## hexagonal SnPt
RPBE results
V/N: 21.3 Å³/atom
expt.: volume = 19.81 Å³/atom (diffraction)

## NbNi3 (Pmmn)
PBE0 results
formation energy: -0.23 eV atom⁻¹
expt.: formation enthalpy = -130 kJ/mol (give or take 0.049, by calorimetry)

## AgTlTe2 (I-4m2)
LAK results
V/N: 32.9 Å³/atom
expt.: volume = 29.23 Å³/atom (diffraction)

## NaCl-type SrSe
vdW-DF2 results
zone-center transverse-optic mode frequency ωTO: 124 cm^-1
expt.: zone-centre TO phonon = 141 cm⁻¹

## full-Heusler MnCo2Ge
BEEF-vdW results
formation energy: -0.24 eV atom⁻¹
expt.: formation enthalpy = -127 kJ/mol (give or take 0.031, at 298 K, by direct synthesis calorimetry)

## stannite SnCdCu2Se4
B3LYP results
calculated smallest valence-to-conduction band separation at the same k-point: 0.79 eV
expt.: band gap = 0.9 eV (stannite, 298 K)

## ZnGd2BaO5 (Pnma)
HSE06 results
Gd spin moment: 6.88 μB

## rock-salt BaS (Fm-3m)
B3LYP results
calculated smallest valence-to-conduction band separation at the same k-point: 3.79 eV
expt.: smallest direct gap = 3.94 eV (NaCl type, single crystal, 2 K, direct gap at X point)